First-principles data

With PBE+D3(BJ), we obtain for AlB5P6 in Amm2, no. 38 (at 2 GPa) a DOS near EF (about ±0.4 eV) of 0.081 states/eV per atom.

With r²SCAN, we obtain for RuZrPb2O6 in P4/mmm, no. 123 an atomic volume of 13.5 Å³/atom.

Calculations on elpasolite AlLiNa2H6 (+2% [110] uniaxial strain) with r²SCAN (remark: doubtful) yield a reciprocal of the direction-averaged inverse hole effective mass of 0.644 m0.

Calculations on AgLiB2 in P-6m2, no. 187 (at 6 GPa) with PET-OMAD-S (machine-learned potential) yield an atomic volume of 10.7 Å³/atom.

With MACE-MPA-0 (machine-learned potential), we obtain for Pb3Zr2O7 in I4/mmm (at 6 GPa) an atomic volume of 15.0 Å³/atom.

With GGA-PBEsol, we obtain for AlGa2LuS6 in R3, no. 146 ((0001) in-plane biaxial strain of +4.5%, no out-of-plane cell relaxation) a me* of 0.15 m0.

With PBE+D3(BJ), we obtain for WSSe in P3m1, no. 156 a formation energy from the elements of -0.74 eV/atom.

Calculations on Cs2Ge2Cl3Br3 in Cm (+1.5% shear strain between [001] and [010]) with PET-OMAD-S (machine-learned potential) yield an energy relative to the unstrained structure of 0.111 meV per atom and a σ_shear of 0.086 GPa.

Calculations on β-germanium(IV) nitride (+0.8% [0001] uniaxial strain) with GGA-PBE yield an energy relative to the unstrained structure of 0.837 meV per atom and a tension-positive uniaxial stress of 2.770 GPa.

Calculations on rock-salt PbS in Fm-3m with LDA yield an atomic volume of 25.0 Å³/atom. As measured, it has a volume of 25.98 Å³/atom (200 K, diffraction).

Calculations on TiPbBaO4 in I4mm, no. 107 with LDA+U yield a reciprocal of the direction-averaged inverse hole effective mass of 0.699 m0.

With SevenNet-0 (machine-learned potential), we obtain for Pb6S5Se in P2/m, no. 10 a bulk modulus K of 48 GPa.

With GGA-PBE, we obtain for Ga3PAs2 in I-4m2, no. 119 (cell parameters taken from In3PAs2) (remark: doubtful) an elastic tensor component C44 of 29.59 GPa, a Poisson's ratio (Hill) of -0.021, an isotropic aggregate VP of 3.781 km/s, a speed of sound (shear waves, polycrystal) of 2.701 km/s and an elastic Debye temperature θD of 284.8 K.

With MACE-MPA-0 (machine-learned potential), we obtain for LiReSbBi in I4/mmm, no. 139 a formation energy from the elements of 0.30 eV/atom.

With PBE0@PBE, we obtain for Pb2SeTe in R-3m, no. 166 (at 2 GPa) a calculated electronic band gap of 1.18 eV. Experimentally, PbSe0.5Te0.5 (alloy, Fm-3m) at ambient pressure has a band gap of 0.3 eV (300 K, optical gap).

With r²SCAN, we obtain for GaIn2As3 in P3m1, no. 156 a crystal density of 5.457 g/cm3, a mean NN distance of 2.554 Å, a lattice parameter a of 4.216 Å, a c lattice constant of 20.72 Å and an average distance from the As site to its 4 nearest neighbors of 2.586 Å.

Calculations on In2Co9Y in P4/mbm, no. 127 with GGA-PBE yield a net magnetic moment μ of 0.98 μB/atom.

With LDA, we obtain for Al3Co4 in R-3m (on the lattice of Fe3Co4) a net magnetic moment μ of 0.11 μB/atom.

Calculations on Cu2ZnHfSe4 in I-4 (+2% uniaxial strain along [001]) with GGA-PBEsol yield a mean lateral strain ε_lat of -0.857 %.

With PET-MAD-S 1.6 (machine-learned potential), we obtain for eta2-CuAl (+1.2% [001] uniaxial strain) an atomic volume of 13.8 Å³/atom. Experiment gives unstrained CuAl (C2/m) a volume of 14.03 Å³/atom (diffraction).

With HSE06@PBE, we obtain for an isolated sheet of In6TeS5 (uniaxially strained by +0.75% along a shortest lattice vector) (remark: doubtful) an ionization potential of 6.76 eV.

With SevenNet-l3i5 (machine-learned potential), we obtain for MnCoNi6 in P4/mmm (remark: without LO-TO splitting) an ω_max(Γ) of 288 cm-1.

Calculations on AlIn2As2Sb in P3m1, no. 156 (at 3 GPa) with SCAN yield a calculated electronic band gap of 0.00 eV.

With PBE+U, we obtain for PtFe6Ge2O9 in I-42m a formation energy from the elements of -1.36 eV/atom.

Calculations on α-cesium fluorosulfinate in Pnma, no. 62 with PET-OMat-S (machine-learned potential) yield an atomic volume of 24.1 Å³/atom.

With r2SCAN0, we obtain for Mg2STe in P3m1, no. 156 a calculated electronic band gap of 3.40 eV.

With r²SCAN, we obtain for perovskite AlTi3C an atomic volume of 14.5 Å³/atom.

With r2SCAN+D3(BJ)-ATM, we obtain for TaBiCs4Cl12 in R-3m, no. 166 (under biaxial strain of +1% in the (0001) plane) a reciprocal of the direction-averaged inverse hole effective mass of 2.813 m0, an energy relative to the unstrained structure of 0.436 meV per atom and an average in-plane stress (tensile positive) of 0.212 GPa.

With GGA-PBEsol, we obtain for PdCo3 in Imm2, no. 44 (ferromagnetic) a DOS near EF (about ±0.4 eV) of 1.009 states/eV per atom, a spin polarisation of the electronic states near the Fermi level of -69.17 % and a highest spin magnetic moment among all atomic sites of 1.827 μB.

With GGA-PBE, we obtain for Na2Ti2Sb2O in I4/mmm (+2.4% biaxial strain in the (001) plane, other dimensions held) a net magnetic moment μ of 0.11 μB/atom.

With MACE-MPA-0 (machine-learned potential), we obtain for CoCuAl4 in I422 an atomic volume of 14.2 Å³/atom.

With r²SCAN, we obtain for WTaIrPt in Pmm2 (at 12 GPa) a maximum distance from Ta to its first-shell neighbors of 2.826 Å and a volume change of -3.526 %.